Benchmark for CeSbTe (Pnma)

### Volume
| source | value | notes |
|---|---|---|
| lab | 30.15 Å³/atom | diffraction |
| r²SCAN+rVV10 | 29.97 Å³/atom | calculated |